Simulation summary

AgSbS (space group #12), external pressure of 4.5 GPa / PET-MAD-S 1.6+D3(BJ) (machine-learned potential) / volume: 21 Å³/atom
Ga4HgP4Se (space group #160), biaxially strained by +1.5% in the (0001) plane / HSE06 / volume: 22 Å³/atom
niobium diarsenide (space group #12), biaxially strained by +3% in the (100) plane / PET-OMat-S (machine-learned potential) / volume: 19 Å³/atom [expt.: unstrained NbAs2 (C2/m): volume 18.01 Å³/atom (295 K, diffraction)]
RuMgO4 (space group #30) / r2SCAN / volume: 10 Å³/atom
wolframite-type indium orthovanadate (space group #13) / PET-OMat-S (machine-learned potential) / volume: 12 Å³/atom [expt.: InVO4 (Cmcm): volume 13.53 Å³/atom (diffraction)]
Ni2PdPtSi2 (space group #99) / OFR2 / volume: 13 Å³/atom
Au3HgY2Mg2 (space group #107) / LDA / volume: 20 Å³/atom
ilmenite-type ZnTiO3 (space group R-3) / rigid-ion Morse (force field) / volume: 10 Å³/atom
RhKTe2 (space group #164) / PBEsol / volume: 28 Å³/atom
Ga5N3As2 (space group #160) / PBEsol / volume: 15 Å³/atom
Heusler SnPd2Ti / LDA / volume: 16 Å³/atom
Ba2GeS4 (space group #11) / PET-OMat-S (machine-learned potential) / volume: 29 Å³/atom [expt.: Ba2GeS4 (Pnma): volume 26.92 Å³/atom (diffraction)]